cubic Li₂Pt₃Ge (P4₃32), start: r²SCAN | G₀W₀@r2SCAN | G0W0 quasiparticle lifetime of electrons 2 eV above the Fermi level: 9.8 fs | inelastic mean free path of electrons at 2 eV from one-shot GW: 5.6 nm | G0W0 hole lifetime at 2 eV: 6.3 fs | inelastic scattering length of holes at 2 eV in the G0W0 approximation: 0.9 nm | inelastic mean free path of electrons at 5 eV from one-shot GW: 1.0 nm
tetragonal Cd₂SiS₄ (I4̄) | HSE06 | net spin moment: 0.00 μB per atom
cubic Al₄SbAs₃ (P4̄3m) | HSEsol | mean atomic volume: 24.0 Å^3/atom
Zr6ZnO (P-1) | Meep, on r2SCAN | photomask dense-line image contrast: 93.5 % | mask-induced best-focus difference between two pitches: 11.8 nm
rhombohedral ZnTiF₆ (zinc hexafluorotitanate) (R3̄), temperature: 300 | Boltzmann equation in PET-OMat, on a structure that the potential relaxed and DFT didn't | MLIP-BTE ⟨κ_lat⟩ at 300 K: 2.08 W/(m K) | largest principal value of the lattice thermal conductivity tensor at 300 K (machine learning interatomic potential, phonon BTE): 2.40 W/(m K) | lattice thermal conductivity along the least conductive direction at 300 K (BTE, machine-learned potential): 1.93 W/(m K) | lattice thermal conductivity anisotropy ratio κ_max/κ_min at 300 K (BTE, machine-learned potential): 1.24 | isotropic average of κl at 300 K in the absence of isotopic disorder (MLFF-based Boltzmann transport calculation): 2.09 W/(m K) | average phonon broadening relative to mode frequency at 300 K from the BTE with a machine-learning force field: 5.70 %
orthorhombic Cu₂MgSiSe₂S₂ (Pmn2₁) | r2SCAN+rVV10 | density ρ: 4.17 g/cm3 | energy above the convex hull of competing phases: 33 meV/atom | cohesive energy Ec: 4.03 eV per atom
YNbN2 (P63/mmc), (10-10) surface | r2SCAN | surface energy: 2.07 J/m^2
Ca3GaN3 (P21/c) | r2SCAN | net spin moment: 0.00 μB per atom
trigonal Li₃LuP₂ (P3̄m1) | r2SCAN | shear modulus G: 60 GPa | Young's modulus E: 138 GPa
tetragonal Zr₃P (P4₂/n), (001)-oriented surface | r2SCAN | surface energy: 1.88 J/m^2
orthorhombic In₄Te₃ (tetraindium tritelluride) (Pnnm) | HSEsol | calculated band gap: 0.51 eV [experiment: band gap 0.48 eV]
tetragonal MgIn₂Te₄ (magnesium indium telluride) (I4̄) | Boltzmann equation in r2SCAN+rVV10 | ratio of coherence conductivity κc to total lattice thermal conductivity κL at 300 K (BTE with the r2SCAN functional): 1.35 % | κL,max/κL,min (r2SCAN+vdW, 300 K): 1.21 | vdW-corrected r2SCAN phonon thermal conductivity κph in the direction of poorest heat conduction at 300 K: 2.62 W/(m K) | mean fractional phonon linewidth ⟨Γ/ω⟩ at T = 300 K from vdW-corrected r²SCAN: 1.1 % | isotropic average of the lattice thermal conductivity tensor at 300 K (Boltzmann transport, r2SCAN meta-GGA): 2.80 W/(m K)
Sr2Ti6O13 (C2/m) | Meep, on r2SCAN with the gap of HSE06 | photomask dense-line image contrast: 99.9 % | mask-induced best-focus difference between two pitches: 9.6 nm
hexagonal yttrium indium oxide (P6₃cm) | r2SCAN | largest principal value of the r2SCAN BTE lattice thermal conductivity tensor at 300 K: 13.32 W/(m K)
monoclinic Na₂Er(CO₃)(PO₄) (P2₁/m) | PBE0 | density ρ: 3.68 g/cm3 | energy above the convex hull of competing phases: 28 meV/atom
orthorhombic Sr₄N₂Cl₅ (Immm) | r2SCAN | first peak position above the first inflection point: 0.4 eV